## InHf4N4 [No. 87]
HISS results
average DOS within approximately ±0.2 eV of the Fermi level: 0.302 states/eV per atom

## stannite Cu2CdSnS4, uniaxially strained by +1.2% along [001]
HSE06 results
computed direct gap E_g,dir: 1.216 eV
strain energy: 0.420 meV per atom
uniaxial stress (+ tensile, − compressive): 0.531 GPa
experimental value: unstrained Cu2CdSnS4 (I-42m): optical gap = 1.37 eV

## LiInSeS [No. 24]
SevenNet-l3i5 (machine-learned potential) results
volume per atom: 25.2 Å³ per atom

## Y4Te3S4 [No. 12]
r2SCAN results
average high-frequency dielectric constant: 7.439
orientationally averaged refractive index in the long-wavelength limit: 2.728

## Mg2WCu3 [No. 123]
PBEsol results
ρ × λ parallel to the c axis: 11.41 10⁻¹⁶ Ω m²

## MgAl2GeN4 [I-42m]
r2SCAN results
elastic modulus C33: 255.5 GPa
elastic modulus C44: 169.3 GPa
Poisson's ratio (Hill): 0.258
polycrystalline P-wave velocity: 9.298 km s⁻¹
transverse elastic wave velocity in the polycrystal: 5.312 km s⁻¹
θ_D from elastic constants: 789.5 K

## AlSbO4 [P3121]
r2SCAN results
remark: without LO-TO splitting
highest-frequency Γ mode without LO–TO splitting: 951 1/cm

## NbV2Mo [No. 216]
SCAN+rVV10 results
volume per atom: 14.8 Å³ per atom

## Ti3Zn [No. 194]
PET-OMat-S (machine-learned potential) results
remark: without LO-TO splitting
highest-frequency Γ mode without LO–TO splitting: 264 1/cm

## Sc2SSe2 [No. 166]
rVV10 results
incompressibility: 39 GPa

## Ca4TeSeF4 [No. 65]
PBEsol results
lowest optical-branch frequency at the BZ center (negative for an imaginary mode): 78.83 1/cm

## Zr2TiNi [P4mm]
mBEEF results
average DOS within approximately ±0.2 eV of the Fermi level: 1.017 states/eV per atom
⟨v_F⟩: 2.467 10⁵ m/s

## Sr2CrNbO6 [No. 12], at 4 gigapascals
MACE-MPA-0 (machine-learned potential) results
remark: not the ground state
volume per atom: 12.6 Å³ per atom

## Ag2AsS3 [Imm2], -4.5% biaxial strain in the (100) plane
HSE06 results
remark: doubtful: it relaxed to a cell whose proportions differ from the given one's by over 8%; without LO-TO splitting
highest-frequency Γ mode without LO–TO splitting: 412 1/cm

## C5Sn3 [R3m]
SevenNet-l3i5 (machine-learned potential) results
remark: without LO-TO splitting
highest-frequency Γ mode without LO–TO splitting: 1131 1/cm

## Ga3Al3B2P8 [No. 160]
PET-MAD-S 1.6 (machine-learned potential) results
formation enthalpy: -0.41 eV atom⁻¹

## Hf3ZrGe4Sb4 [I4mm], at 4 GPa
r2SCAN results
remark: without LO-TO splitting
highest-frequency Γ mode without LO–TO splitting: 231 1/cm

## ZrTaC [No. 11]
r2SCAN results
mass density: 10.26 g/cm³
average distance from each atom to its closest neighbor: 2.225 Å
cell length a: 5.142 Å
length of lattice vector b: 3.183 Å
unit-cell parameter c: 5.621 Å
interaxial angle β in the conventional cell: 91.58 deg

## NaZnSb [No. 194]
r2SCAN results
mass density: 4.462 g/cm³
average distance from each atom to its closest neighbor: 2.864 Å
cell length a: 4.469 Å
unit-cell parameter c: 9.043 Å
mean Na-site bond distance (CN = 12): 3.430 Å

## Mg4TaNbN6 [No. 8]
HSE06 results
remark: doubtful: it includes the strain energy of another functional's geometry
mixing energy relative to Mg2TaN3 and Mg2NbN3 in the Cmc21 structure: 13.52 meV per atom

## La2CdCu [P4/mmm], on the lattice of La2AgCu
PBEsol results
average DOS within approximately ±0.2 eV of the Fermi level: 0.934 states/eV per atom
⟨v_F⟩: 3.645 10⁵ m/s
polarization-averaged intraband plasma energy: 4.460 eV
Drude plasma frequency for light polarized in the basal plane: 4.405 eV
intraband plasma frequency ω_p (E ∥ c): 4.566 eV
orientationally averaged ρλ figure of merit: 11.88 10⁻¹⁶ Ω m²

## AcAgOSe [P4/nmm], +1.5% biaxial strain in the (110) plane, other dimensions held
PBEsol results
remark: without LO-TO splitting
highest-frequency Γ mode without LO–TO splitting: 409 1/cm

## Ge3SiO8 [C2/m]
HSE06 results
computed direct gap E_g,dir: 4.403 eV

## WTi3C4 [Pmm2]
HISS results
computed energy gap: 0.00 eV

## H4GeNCl3 [No. 146]
rVV10 results
remark: doubtful: it relaxed to a cell whose proportions differ from the given one's by over 8%
computed energy gap: 2.11 eV

## TiPtS2Se2 [P3m1], -1% uniaxial strain along [1-100]
HSE06+D3(BJ) results
volume per atom: 19.2 Å³ per atom

## HfZrS3Te [No. 156]
r2SCAN+rVV10 results
volume per atom: 24.8 Å³ per atom

## Ga4PAs3 [No. 156]
PET-OMat-S (machine-learned potential) results
volume per atom: 23.0 Å³ per atom

## Ag3PdNi [P2/m], at 16 GPa
r2SCAN results
net spin moment: 0.09 μ_B/atom

## CoAu2CuSn2 [No. 71], uniaxially strained by +0.75% along [100]
HSE06 results
remark: not the ground state; doubtful
strain energy: 0.336 meV per atom
uniaxial stress (+ tensile, − compressive): 0.608 GPa

## LaAuO3 [Ama2]
LDA results
volume per atom: 14.4 Å³ per atom
experimental value: LaAuO3 (Pbcm): volume = 15.02 Å³/atom (diffraction)

## CaAgSb [No. 186]
LDA results
formation enthalpy: -0.76 eV atom⁻¹